B3LYP predicts that Cr23C6 (Fm-3m) has a calculated band gap Eg of 0.16 eV. Measurements on it find a band gap of 0 eV (metallic, no gap).
HSE06 predicts that NaSc(SeO3)2 (Pnma) has a calculated band gap Eg of 5.46 eV. When it is measured, the optical gap is 5.5 eV (298 K, UV-vis diffuse reflectance).
vdW-DF-cx predicts that stibnite Sb2S3 (Pnma) has a calculated band gap Eg of 1.21 eV. Measurements on Sb2S3 (Pnma) find a band gap of 1.7 eV (antimonite).
vdW-DF3-opt2 predicts that Na2B8O13 (P2_1/c) has a calculated band gap Eg of 5.44 eV.
optB86b-vdW predicts that ZnTe has a calculated band gap Eg of 1.10 eV. As measured, it has a band gap of 2.39 eV (2 K).
r2SCAN0 predicts that EuGa2Se4 (Fddd) (geometry from r2SCAN plus rVV10 nonlocal correlation) has a calculated band gap Eg of 3.11 eV.
vdW-DF3-opt2 gives SnP2S6 (R3) a calculated band gap Eg of 1.06 eV. As measured, SnP2S6 (R3) has a band gap of 2.3 eV (layered rhombohedral R3, single crystal, UV-Vis-NIR transmission).
revPBE+D3 predicts that palmierite-type Ba3V2O8 has a calculated band gap Eg of 3.74 eV. As measured, Ba3V2O8 (R-3m) has an optical gap of 3.57 eV (powder, diffuse reflectance edge).
vdW-DF-cx gives chalcopyrite AgAlSe2 a calculated band gap Eg of 1.12 eV. Experiment gives it a band gap of 2.55 eV (chalcopyrite).
r2SCANh gives tetragonal AgInSe2 a calculated band gap Eg of 0.97 eV. In the lab, it shows a band gap of 1.19 eV (optical transmission edge).
HISS gives chalcopyrite CuInS2 (I-42d) (geometry: r2SCAN) a calculated band gap Eg of 1.69 eV. Measurements on CuInS2 (I-42d) find a band gap of 1.5 eV (optical absorption and thermoreflectance).
revPBE predicts that AlO(OH) (Pmn21) has a calculated band gap Eg of 5.43 eV.